Calculated properties

Al$_3$O$_6$V (#2) | r2SCAN+U | lead of parallel spins over the best other order: -18 meV per magnetic atom
SiS$_2$ (silicon(IV) sulfide) (#43) | r2SCAN+rVV10 | formation energy: -0.7 eV/atom [experiment: SiS2 (Ibam): formation enthalpy = -250 kJ/mol (298 K, thermochemical tables)]